* GeI2 in #166: PBE0@PBE calculated band gap 3.26 eV; vs experiment: GeI2 (P-3m1): band gap = 2.59 eV (optical measurement)
* MgCd in P3m1, In substituting for Cd (site 2 of 3), under +1.5% of biaxial strain in the (0001) plane, 16.7% In: r²SCAN density of states within about 0.4 eV of the Fermi level 0.365 states/eV per atom
* SnSi2Ge3 in P3m1, Sb substituting for Sn, 1 in 4: GGA-PBEsol (remark: doubtful) substitution energy 0.52 eV
* W3NbS7Se in #156, neutral selenium-on-sulfur antisite (site 2 of 7), calculated in a cell of 36 atoms: PBE+D3(BJ) density of states within about 0.4 eV of the Fermi level 0.192 states/eV per atom
* Ag in Fm-3m: rev-vdW-DF2 calculated band gap 0.00 eV; vs experiment: band gap = 0 eV (a metal, no gap)
* BiSbTe3 in #160, free-standing 2D crystal, 1-layer-thick film: r2SCAN+rVV10 (remark: doubtful) ionization energy 5.33 eV
* ordered Mg0.75Zn0.25O in #166, neutral missing oxygen atom (next to 6 Mg), 32-atom host supercell, chemical potentials taken from the elemental phases: GGA-PBE formation energy 6.64 eV
* BiSb3Te6 in #8: PBE+D3(BJ) lattice constant a 7.452 Å, lattice constant b 4.302 Å, lattice constant c 20.02 Å